tantalum(IV) selenide (TaSe<sub>2</sub>) (space group P-3m1) was studied in r2SCAN+D4, where its volume equals 23.1 Å³ per atom. Measurements on TaSe2 (P63/mmc) find a volume of 21.67 Å³/atom (diffraction).
Within r2SCAN meta-GGA, K4Fe2O3 (space group Ama2) is found to have a density of 2.73 g/cm³, an energy above competing phases of 108 meV/atom and a cohesive energy of 3.52 eV/atom.
RuCoBa<sub>2</sub>O<sub>6</sub> (space group P-3m1) (double counting: following, kelvin: 600) was studied in PBEsol+DMFT at 600 K, where its magnetic ions' share of the states at the poorer edge of that gap equals 35 %.
MgNaCl<sub>3</sub> (space group R-3) was studied in r2SCAN+rVV10, where its density equals 2.29 g/cm³, its energy above competing phases equals 5 meV/atom and its cohesive energy equals 3.57 eV/atom.
Within r2SCAN+U, CrGeO<sub>4</sub> (space group Pmn2<sub>1</sub>) is found to have a calculated band gap of 0.00 eV.
WFe4Al3 (space group Im-3m) (compare: mixture) was studied in GGA-PBEsol, where its volume in PBEsol equals 11.73 Å³ per atom, its formation energy in PBEsol equals -0.328 eV per atom and its largest moment on an atom in PBEsol equals 0.00 μB.
Co<sub>2</sub>LuGe<sub>2</sub> (space group I4/mmm) was studied in GGA-PBE, where its density equals 9.42 g/cm³, its cohesive energy equals 4.89 eV/atom and its states at Fermi level equals 0.58 per eV per atom.
Within HSE06 hybrid DFT, CaYbH4 (space group P21/m) is found to have a calculated band gap of 1.97 eV.
Within HSE06+D3, Ga<sub>2</sub>ZnSiSb<sub>4</sub> (space group P-42m) is found to have a net moment of 0.00 μB per atom.
La<sub>3</sub>O<sub>2</sub>NBr<sub>2</sub> (space group P3m1) was studied in r2SCAN+rVV10, where its calculated band gap equals 2.77 eV.
Fe3ThN4 (space group I-42m) was studied in r2SCAN meta-GGA (remark: the magnetic order is undecided), where its largest atomic moment equals 3.31 μB, its magnetisation equals 0.08 T and its size of the spin polarisation at Fermi level equals 49 %.
VLi<sub>7</sub>O<sub>4</sub>F<sub>4</sub> (space group F-43m) was studied in r2SCAN meta-GGA, where its net moment equals 0.00 μB per atom.